Computed values

Q: What does rev-vdW-DF2 give for MgSn5O6 (P4mm) (at 6 GPa)?
A: The atomic volume is 15.4 Å³ per atom.

Q: What does DFT (r2SCAN) give for Li3CoC4 (Immm) (remark: doubtful: two programs disagree under PBEsol)?
A: The atomic volume is 10.0 Å³ per atom.

Task: estimate the SevenNet-0 (machine-learned potential) result for neodymium copper oxide (I4/mmm).
Answer: atomic volume 13.9 Å³ per atom
Experimentally, it has a volume of 13.53 Å³/atom (diffraction).

Q: What does DFT (r2SCAN) give for Ga4NP2As (P3m1)?
A: The atomic volume is 18.6 Å³ per atom.